## BiSb6As (R3m)
MACE-MPA-0 (machine-learned potential) results
formation energy from the elements: 0.01 eV atom⁻¹

## CaLaTi2O6 (R32)
PBEsol+U results
DOS within ~0.4 eV of E$_{F}$: 0.307 states/eV per atom

## HfZr4C2N3 (I4mm)
DFT (PBEsol) results
DOS within ~0.4 eV of E$_{F}$: 0.264 states/eV per atom

## Ga2Al3P4As (Imm2)
DFT (PBEsol) results
static dielectric constant: 11.6

## monoclinic HfTaPtS$_{6}$ (Cm, #8)
r2SCAN+D3(BJ) results
calculated E$_{g}$: 0.00 eV

## Mn$_{2}$Ga$_{2}$Si, (0001) film, about 10 Å thick (on the ordered crystal's own axes), with In for the outermost Ga
DFT (PBEsol) results
average nearest-neighbor distance: 2.468 Å
distance between the outermost atomic planes: 9.483 Å
nearest-neighbor distance between a substituted site and the rest of the film: 2.807 Å

## orthorhombic Cu$_{2}$SiSSe$_{2}$(100) slab (Cmc2$_{1}$, #36), 5.7 Å film
MS-PBEl results
EA: 3.42 eV

## Ta3Ru4Al (R-3m), (11-20) surface, 4.4 Å film
HSE06 hybrid DFT results
calculated E$_{g}$: 0.00 eV

## orthorhombic HfAs(001) slab (Cmcm, #63), 10.9 Å film
r2SCAN+SOC results
E$_{vac}$ − E$_{F}$: 3.11 eV

## Zr2TiNb2N5 (I4mm)
SevenNet-0 (machine-learned potential) results
V/N: 11.4 Å^3/atom

## rhombohedral LiSmTe$_{2}$ (R$\bar{3}$m, #166)
v2-sregTM results
maximum local spin moment: 5.179 μB

## CaC2-type YC$_{2}$
r2SCAN+rVV10 results
calculated E$_{g}$: 0.00 eV
experiment: band gap = 0 eV (a metal, no gap)

## orthorhombic Cs$_{2}$SnBrI$_{3}$(100) slab (Immm, #71), 11.5 Å film
HISS results
EA: 3.14 eV

## chalcopyrite CuInS$_{2}$
HISS results
calculated largest E$_{g}$ near the Fermi energy: 1.926 eV
calculated HOMO-LUMO energy gap ΔE$_{HL}$: 1.926 eV
experiment: band gap = 1.5 eV (chalcopyrite)

## Sc4HfZr3Ir4Co4 (P-43m)
PET-OMat-S (machine-learned potential) results
formation energy from the elements: -0.70 eV atom⁻¹

## monoclinic Ca$_{2}$HgBr$_{6}$ (C2/m, #12), sheet, 2 layers
r2SCAN+D3(BJ) results
EA: 4.85 eV

## orthorhombic La$_{2}$YPt$_{4}$Ga$_{3}$ (C222, #21), neutral Y-on-La antisite defect, 30-atom cell
HLE17 results
remark: doubtful: the average over energy may be far from the value at the Fermi level itself, and can even change the other way
DOS within ~0.4 eV of E$_{F}$: 1.147 states/eV per atom

## Cu3VS4 (I-42m), Mo substituting for V, 1 in 4
DFT (PBEsol) results
remark: doubtful: the moment doesn't fit the electron count, so bands are partly filled on this k-mesh
total spin magnetic moment of the cell: 0.703 μB
maximum local spin moment: 0.219 μB

## CdSe (P42/mnm), (001) surface, 4.3 Å film
DFT-LDA results
remark: doubtful: it includes the strain energy of another functional's geometry
specific surface energy: 0.44 J m⁻²

## Rh6CoPt2 (C2/m)
r2SCAN meta-GGA results
DOS within ~0.2 eV of E$_{F}$: 1.226 states/eV per atom
spin polarisation in the vicinity of the Fermi level: 7.03 %
maximum local spin moment: 2.296 μB

## AuAg5 (P4/mmm), (101) surface, 11.2 Å film
r2SCAN+D3(BJ)+SOC results
remark: doubtful
DOS within ~0.2 eV of E$_{F}$: 0.251 states/eV per atom

## orthorhombic HgZn$_{3}$SeTe$_{3}$ (Amm2, #38), In atom occupying a Zn lattice site (next to 1 Se and 3 Te), 1 in 12
vdW-DF results
remark: doubtful: it includes the strain energy of another functional's geometry
ΔE$_{sub}$: 0.54 eV

## SrPtGa (P-6m2)
mBEEF results
DOS within ~0.4 eV of E$_{F}$: 0.605 states/eV per atom

## hexagonal NiCu$_{15}$ (P$\bar{6}$m2, #187), neutral H at an interstitial site, 48-atom cell
r2SCAN meta-GGA results
maximum displacement of a host atom from its unrelaxed position: 0.048 Å